DFT results

According to HSE06 hybrid DFT, CrMoV2 [Cmmm] has a mean density of states in a window of roughly ±0.4 eV centred on E_F of 0.673 states/eV per atom.
At the r2SCAN meta-GGA level, Sn2In7 [P-31m] shows a mean density of states in a window of roughly ±0.4 eV centred on E_F of 0.433 states/eV per atom.
At the HSE06 hybrid DFT level, CrZrHf2N2 [Amm2] shows a mean density of states in a window of roughly ±0.4 eV centred on E_F of 0.399 states/eV per atom, a spin polarisation in the vicinity of the Fermi level of 14.13 % and a maximum site-projected spin moment of 2.782 Bohr magnetons.
At the r2SCAN meta-GGA level, Zr2VMo [R-3m] shows a mean density of states in a window of roughly ±0.4 eV centred on E_F of 1.166 states/eV per atom, a shear modulus (VRH average) of 39.14 GPa, a polycrystalline Young's modulus (Hill) of 106.8 GPa, an elastic modulus C11 of 187.8 GPa, an elastic modulus C12 of 106.8 GPa and an elastic modulus C13 of 104.7 GPa.
At the HSE06 hybrid DFT level, In3Pd2NiCa6 [Cmmm] shows a mean density of states in a window of roughly ±0.4 eV centred on E_F of 0.433 states/eV per atom, a largest normal-mode wavenumber at the simulation cell's Brillouin-zone center of 207.9 cm-1 and an energy relative to the composition-weighted average of Ca2PdIn and Ca2NiIn in their P4/mmm forms of 2.854 meV/atom.
According to DFT (PBEsol), CoFe2Cu2 [P2/m] has a mean density of states in a window of roughly ±0.4 eV centred on E_F of 0.881 states/eV per atom, a spin polarisation in the vicinity of the Fermi level of -50.69 %, a largest normal-mode wavenumber at the simulation cell's Brillouin-zone center of 294.0 cm-1 and a maximum site-projected spin moment of 2.554 Bohr magnetons.
According to DFT (PBEsol), Ga2AlN2As [P3m1] has a mean density of states in a window of roughly ±0.4 eV centred on E_F of 0.137 states/eV per atom.
According to r²SCAN+rVV10, η-Mn3N2 [I4/mmm] (-2.4% uniaxial strain along [001], other dimensions held) has a mean density of states in a window of roughly ±0.4 eV centred on E_F of 0.327 states/eV per atom and a maximum site-projected spin moment of 3.438 Bohr magnetons. When unstrained Mn3N2 (I4/mmm) is measured, the ordered moment is 3.4 μB (for Mn, 11 K, neutron powder diffraction).
At the vdW-DF3-opt2 level, ordered Zr2As0.25P0.75 [I4mm] shows a mean density of states in a window of roughly ±0.4 eV centred on E_F of 0.603 states/eV per atom.
According to DFT (PBEsol), SnAlZn2Ba [Fmm2] has a mean density of states in a window of roughly ±0.4 eV centred on E_F of 0.340 states/eV per atom.
At the r2SCAN meta-GGA level, Ga3Au3SSe5 [Cm] shows a mean density of states in a window of roughly ±0.4 eV centred on E_F of 0.276 states/eV per atom.
At the DFT (PBEsol) level, TaNb3V4Al4 [Pmm2] shows a mean density of states in a window of roughly ±0.4 eV centred on E_F of 0.875 states/eV per atom, a shear modulus (VRH average) of 84.68 GPa, a polycrystalline Young's modulus (Hill) of 218.5 GPa, a largest normal-mode wavenumber at the simulation cell's Brillouin-zone center of 512.2 cm-1, an energy relative to the composition-weighted average of TaVAl and NbVAl in their Imma forms of 1.558 meV/atom and a ν (Hill average) of 0.290.
According to r2SCAN meta-GGA, InY2N [C2/m] has a mean density of states in a window of roughly ±0.4 eV centred on E_F of 0.481 states/eV per atom.
At the WC level, CaMg3La2 [P4/mmm] shows a mean density of states in a window of roughly ±0.4 eV centred on E_F of 0.918 states/eV per atom.
At the HISS level, Ti2RhPt [P4/mmm] shows a mean density of states in a window of roughly ±0.4 eV centred on E_F of 0.611 states/eV per atom and a largest normal-mode wavenumber at the simulation cell's Brillouin-zone center of 325.9 cm-1.
According to r2SCAN meta-GGA, Co2LuCaGe2 [C2/m] has a mean density of states in a window of roughly ±0.4 eV centred on E_F of 0.758 states/eV per atom and a largest normal-mode wavenumber at the simulation cell's Brillouin-zone center of 244.1 cm-1.
At the GAM level, FeS [P4/nmm] shows a mean density of states in a window of roughly ±0.4 eV centred on E_F of 0.671 states/eV per atom.
According to TASK, Zr3S2 [I4/mmm] has a mean density of states in a window of roughly ±0.4 eV centred on E_F of 0.398 states/eV per atom.
According to r2SCAN meta-GGA, Zn2Mg3Au [Amm2] has a mean density of states in a window of roughly ±0.4 eV centred on E_F of 0.230 states/eV per atom.
At the r2SCAN meta-GGA level, ordered Y2Hf0.5Zr0.5Zn3 [C2/m] shows a mean density of states in a window of roughly ±0.4 eV centred on E_F of 0.815 states/eV per atom, a largest normal-mode wavenumber at the simulation cell's Brillouin-zone center of 188.0 cm-1 and an energy relative to the composition-weighted average of Y2ZrZn3 and Y2HfZn3 in their P-3m1 forms of -0.519 meV/atom.
At the HSEsol level, InAl2Co6Hf3 [Immm] shows a mean density of states in a window of roughly ±0.4 eV centred on E_F of 0.501 states/eV per atom, a spin polarisation in the vicinity of the Fermi level of -25.17 % and a maximum site-projected spin moment of 1.720 Bohr magnetons.
At the DFT-LDA level, Ti4MgCaO8 [Amm2] shows a mean density of states in a window of roughly ±0.4 eV centred on E_F of 0.431 states/eV per atom.
According to DFT (PBEsol), ordered Ba2.5Ca0.5GaO [I4/mmm] has a mean density of states in a window of roughly ±0.4 eV centred on E_F of 0.701 states/eV per atom, a shear modulus (VRH average) of 20.46 GPa, a polycrystalline Young's modulus (Hill) of 52.08 GPa, a largest normal-mode wavenumber at the simulation cell's Brillouin-zone center of 348.7 cm-1, a ν (Hill average) of 0.273 and an aggregate compressional wave velocity V_P of 3.567 km s⁻¹.
According to r2SCAN meta-GGA, Pb3SnGe8 [Cm] has a mean density of states in a window of roughly ±0.4 eV centred on E_F of 0.208 states/eV per atom, a shear modulus (VRH average) of 20.49 GPa, a polycrystalline Young's modulus (Hill) of 54.09 GPa, a largest normal-mode wavenumber at the simulation cell's Brillouin-zone center of 272.0 cm-1, a ν (Hill average) of 0.320 and an aggregate compressional wave velocity V_P of 3.441 km s⁻¹.
At the r2SCAN meta-GGA level, ordered CdS0.5Te0.5 [I4_1/amd] shows a mean density of states in a window of roughly ±0.4 eV centred on E_F of 0.231 states/eV per atom and a largest normal-mode wavenumber at the simulation cell's Brillouin-zone center of 254.9 cm-1.
According to r²SCAN+SOC, C11b MoGe2 has a mean density of states in a window of roughly ±0.4 eV centred on E_F of 0.200 states/eV per atom.
At the r2SCAN meta-GGA level, WZrO4 [Pc] shows a mean density of states in a window of roughly ±0.4 eV centred on E_F of 0.346 states/eV per atom.
At the HSE06 hybrid DFT level, ZnNiPtSc [F222] shows a mean density of states in a window of roughly ±0.4 eV centred on E_F of 0.311 states/eV per atom.
According to r2SCAN meta-GGA, Ir3Fe [P2/m] has a mean density of states in a window of roughly ±0.4 eV centred on E_F of 0.814 states/eV per atom and a maximum site-projected spin moment of 3.277 Bohr magnetons.
According to r2SCAN meta-GGA, AlGa3SbP2N [Pmm2] has a mean density of states in a window of roughly ±0.4 eV centred on E_F of 0.071 states/eV per atom, a largest normal-mode wavenumber at the simulation cell's Brillouin-zone center of 530.8 cm-1 and an energy relative to the composition-weighted average of Ga3AlSb3N and Ga3AlP3N in their Pmm2 forms of 13.20 meV/atom.
According to DFT-LDA, Bi2Pd8PtNi [C2/m] (at 6 GPa) has a mean density of states in a window of roughly ±0.4 eV centred on E_F of 0.867 states/eV per atom.
According to r2SCAN meta-GGA, NiAg3 [C2/m] has a mean density of states in a window of roughly ±0.4 eV centred on E_F of 0.615 states/eV per atom, a largest normal-mode wavenumber at the simulation cell's Brillouin-zone center of 226.1 cm-1 and a maximum site-projected spin moment of 0.542 Bohr magnetons.